DFT results

At the EAM (force field) level, AgCuAl (C2/m) ((001) in-plane biaxial strain of +1.5%) (remark: doubtful: it relaxed to a cell whose proportions differ from the given one's by over 8%) shows a volume per atom of 15.5 Å³ per atom.
According to PBEsol, ZrSi3C2Ge2 (R3m) has a volume per atom of 14.9 Å³ per atom.
At the r2SCAN level, TiTaWSi6 (P2) (+3% strain applied along the [001] axis) shows a volume per atom of 14.2 Å³ per atom.
At the rev-vdW-DF2 level, PbCdS2 (Cm) (external pressure of 1.5 GPa) shows a volume per atom of 23.0 Å³ per atom.
At the PET-MAD-S 1.6 (machine-learned potential) level, FeNiB2 (Pmc21) ((001) in-plane biaxial strain of +0.75%) shows a volume per atom of 7.8 Å³ per atom.
At the SevenNet-l3i5 (machine-learned potential) level, Mg2GeSiO6 (Cc) (+1.2% uniaxial strain along [010]) shows a volume per atom of 11.8 Å³ per atom.
According to r2SCAN, Cu has a volume per atom of 11.5 Å³ per atom. Experimentally, it has a volume of 11.79 Å³/atom (293 K, diffraction).
At the optB88-vdW level, BaSrTi2O6 (P4mm) ((001) in-plane biaxial strain of +3%) shows a volume per atom of 13.1 Å³ per atom.
According to PBEsol, kesterite-type Cu2ZnGeTe4 ((001) in-plane biaxial strain of -1.6%) has a volume per atom of 26.2 Å³ per atom.
According to PBE, delta-WN (P-6m2) (-0.75% uniaxial strain along [11-20]) has a volume per atom of 10.3 Å³ per atom. When unstrained WN (P-6m2) is measured, the volume is 10.23 Å³/atom (diffraction).
According to optB86b-vdW, Nb2AgCu3 (P3m1) has a volume per atom of 15.1 Å³ per atom.
At the r2SCAN level, ScCu2InO4 (C2/m) shows a volume per atom of 13.3 Å³ per atom.
At the PBEsol level, Cu2NBr (P-4m2) shows a volume per atom of 15.8 Å³ per atom.
At the r2SCAN level, Rb6ClBr5 (C2/m) shows a volume per atom of 34.4 Å³ per atom.
According to rVV10, GeS (Ibam) has a volume per atom of 23.3 Å³ per atom. In experiments on GeS (Pnma), the volume is 20.48 Å³/atom (diffraction).
According to SevenNet-0 (machine-learned potential), RuFeAl2 (P4/mmm) has a volume per atom of 12.9 Å³ per atom.